{"compound": "manganese tungsten oxide (MnWO4)", "space_group": "No. 13", "method": "r2SCAN+U", "mass per unit volume [g/cm^3]": 7.22, "energy relative to competing phases [meV per atom]": -96, "measured": "density 7.12 g/cm³ (huebnerite)"}
{"compound": "calcium-ferrite-type NaFeSnO4", "method": "r2SCAN+U", "compression modulus [GPa]": 127}
{"compound": "Al3 Hf2 Ru1(10-10)", "space_group": "No. 194", "method": "DFT (PBEsol)", "surface energy σ [J/m^2]": 1.9}
{"compound": "As1 Br6 Hg1 Rb2", "space_group": "No. 225", "method": "r2SCAN meta-GGA", "volume [A^3/atom]": 34}
{"compound": "chalcopyrite cadmium silicon diarsenide", "space_group": "No. 122", "method": "Meep, on r2SCAN with the gap of HSE06", "polarization extinction ratio (PER) of the wire grid at 193 nm [dB]": 20.5, "optical transmission through the wire-grid polarizer (WGP) at 193 nm [%]": 33}
{"compound": "Sm2PdAs2", "space_group": "P63/mmc", "method": "phonons alone in r2SCAN, at 300 K", "electronic mean free path ℓ at T = 300 K calculated with r²SCAN [nm]": 6.9}
{"compound": "O5 Sc2 Ti1", "space_group": "No. 38", "method": "r2SCAN meta-GGA", "remark": "without LO-TO splitting", "highest Γ-point phonon frequency [cm^-1]": 743}
{"compound": "As1 Cu1 Ge1 Se1", "space_group": "No. 31", "system": "temperature: 300", "method": "HSE06 hybrid DFT", "remark": "without scattering by electrons", "largest eigenvalue of the κl tensor at 300 K (HSE06 + BTE) [W/mK]": 9.48, "mean lattice contribution to the thermal conductivity at 300 K with all elements monoisotopic (Boltzmann equation, HSE06) [W/mK]": 8.41, "a-axis lattice thermal conductivity at 300 K (BTE, HSE06) [W/mK]": 9.48, "b-axis lattice thermal conductivity at 300 K (HSE06, phonon BTE) [W/mK]": 7.02, "lattice thermal conductivity along the c axis at 300 K (BTE, HSE06) [W/mK]": 8.36}
{"compound": "alpha-trizinc divanadate", "method": "r2SCANh", "remark": "without LO-TO splitting", "highest Γ-point phonon frequency [cm^-1]": 922}
{"compound": "Ag1 In1 Te3 Zn1", "space_group": "No. 8", "method": "Boltzmann equation in r2SCAN", "proportion of κL due to wave-like phonon tunnelling at 300 K (Boltzmann equation, r2SCAN) [%]": 2.43, "lattice thermal conductivity anisotropy ratio κ_max/κ_min at 300 K (BTE, r2SCAN)": 1.25, "lowest directional κL at 300 K (r2SCAN, phonon BTE) [W/mK]": 2.28, "r2SCAN Boltzmann-equation mean phonon linewidth relative to frequency at 300 K [%]": 2.67, "directionally averaged lattice contribution to the thermal conductivity at 300 K (DFT, r2SCAN) [W/mK]": 2.5}
{"compound": "B2 O5 Sr1 Zn1", "space_group": "No. 15", "method": "r2SCANh", "theoretical bandgap energy [eV]": 5.7}
{"compound": "Ag1 Ge1 In1 S4", "space_group": "No. 82", "method": "r2SCAN+rVV10", "compression modulus [GPa]": 39}
{"compound": "As1 C1 Zr2", "space_group": "No. 194", "method": "DFT (PBEsol)", "mass per unit volume [g/cm^3]": 6.99, "energy relative to competing phases [meV per atom]": 16, "total density of states (TDOS) at EF [per eV per atom]": 0.72}
{"compound": "Ba1 Sn3(10-11)", "space_group": "No. 194", "method": "r2SCAN meta-GGA", "surface energy σ [J/m^2]": 0.3}
{"compound": "Ag1 K1 Se1", "space_group": "No. 129", "method": "r2SCAN+rVV10", "formation enthalpy [eV/atom]": -0.8}
{"compound": "Al6 C3 N2", "space_group": "No. 166", "method": "r2SCAN meta-GGA", "volume [A^3/atom]": 11, "measured": "volume 11.08 Å³/atom (diffraction)"}